DFT (PBE) gives beta-PbO$_2$ (No. 136) (uniaxial strain ∥ [110]: +0.8%) (remark: without LO-TO splitting) a top optical phonon of 575 cm-1. As measured, unstrained PbO2 (P42/mnm) has a highest zone-centre phonon of 653 cm⁻¹ (Raman).
SevenNet-0 (machine-learned potential) gives TiMoRu2Si2 (Pmc21) (remark: without LO-TO splitting) a top optical phonon of 365 cm-1.
PBE+D3(BJ) predicts that trigonal S (No. 154) (remark: without LO-TO splitting) has a top optical phonon of 464 cm-1. Experiment gives S (orthorhombic S8, Fddd) a highest zone-centre phonon of 470 cm⁻¹ (powder, Raman).
PET-MAD-S 1.6 (machine-learned potential) gives rhombohedral MgGa$_2$As$_2$ (No. 166) (remark: without LO-TO splitting) a top optical phonon of 279 cm-1.
DFT (LDA) gives trigonal HfS$_2$ (No. 164) (same cell size and shape as PtS$_2$) (remark: without LO-TO splitting) a top optical phonon of 437 cm-1. Measurements on unstrained HfS2 (1T, P-3m1) find a highest zone-centre phonon of 340.2 cm⁻¹ (300 K, Raman scattering).
DFT (PBE) predicts that tetragonal RhCoAl$_2$ (No. 123) (+1.5% [100] uniaxial strain, lateral dimensions fixed) (remark: without LO-TO splitting) has a top optical phonon of 361 cm-1.
DFT (r2SCAN) predicts that a two-dimensional (2D) nanosheet of H$_2$MnO$_2$ (remark: without LO-TO splitting) has a top optical phonon of 3843 cm-1.
DFT (PBEsol) predicts that cubic Fe$_3$Si (No. 225) (remark: without LO-TO splitting) has a top optical phonon of 352 cm-1.
DFT (PBEsol) gives wurtzite InP (No. 186) (under 1 GPa pressure) (remark: without LO-TO splitting) a top optical phonon of 335 cm-1. In experiments on InP (F-43m), the highest zone-centre phonon is 304 cm⁻¹ (at room temperature, by Raman scattering, on a single crystal).
r²SCAN+D3(BJ) gives α-Sn (remark: without LO-TO splitting) a top optical phonon of 194 cm-1. Experimentally, Sn (alpha-Sn, diamond structure, Fd-3m) has a highest zone-centre phonon of 197 cm⁻¹ (film, Raman spectroscopy).
PET-OMat-S (machine-learned potential) predicts that rhombohedral Ag$_3$Au$_3$Sn$_2$ (No. 160) (remark: without LO-TO splitting) has a top optical phonon of 123 cm-1.
PBE+D3(BJ) gives rock-salt SiC (No. 225) (uniaxial strain ∥ [111]: +3.6%) (remark: without LO-TO splitting) a top optical phonon of 382 cm-1. In experiments on unstrained SiC (3C (zinc blende), F-43m), the highest zone-centre phonon is 797.5 cm⁻¹ (292 K, FTIR reflectance).
MACE-MPA-0 (machine-learned potential) gives orthorhombic Ag$_2$S (No. 63) (-1.5% biaxial strain parallel to (001), zero out-of-plane strain) (remark: doubtful: it relaxed to a cell whose proportions differ from the given one's by over 8%; without LO-TO splitting) a top optical phonon of 315 cm-1.
DFT (LDA) gives Sr2AsF (P4/mmm) (-3% biaxial strain in the (001) plane) (remark: without LO-TO splitting) a top optical phonon of 326 cm-1.
DFT (LDA) predicts that fluorite-type Al2Cu (Fm-3m) (-2% biaxial strain in the (001) plane) (remark: without LO-TO splitting) has a top optical phonon of 324 cm-1.
DFT (PBEsol) gives cubic HfOs (No. 221) (remark: without LO-TO splitting) a top optical phonon of 156 cm-1.
SevenNet-l3i5 (machine-learned potential) gives rhombohedral Sn$_2$Si$_3$Ge$_5$ (No. 160) (remark: without LO-TO splitting) a top optical phonon of 328 cm-1.
DFT (PBE) gives orthorhombic SnWO$_5$ (No. 26) (remark: without LO-TO splitting) a top optical phonon of 945 cm-1.
SevenNet-l3i5 (machine-learned potential) predicts that Sn2LaNbO6 (Fm-3m) (remark: without LO-TO splitting) has a top optical phonon of 795 cm-1.
DFT (LDA) predicts that hexagonal MoSeTe (No. 187) (biaxially strained by -1.5% in the (0001) plane) (remark: without LO-TO splitting) has a top optical phonon of 347 cm-1.
DFT (PBEsol) predicts that hexagonal LiNbF$_3$ (No. 194) (remark: without LO-TO splitting) has a top optical phonon of 555 cm-1.
PBE+D3(BJ) predicts that rock-salt CsI (biaxially strained by -3% in the (001) plane) (remark: without LO-TO splitting) has a top optical phonon of 81 cm-1. Measurements on unstrained CsI (Pm-3m) find a highest zone-centre phonon of 63.71 cm⁻¹ (measured phonon dispersion).
rSCAN gives a two-dimensional (2D) nanosheet of PtO$_2$ (+1.6% in-plane biaxial strain) (remark: without LO-TO splitting) a top optical phonon of 570 cm-1.
MACE-MPA-0 (machine-learned potential) predicts that trigonal Al$_3$AsSb$_2$ (No. 156) (remark: without LO-TO splitting) has a top optical phonon of 323 cm-1.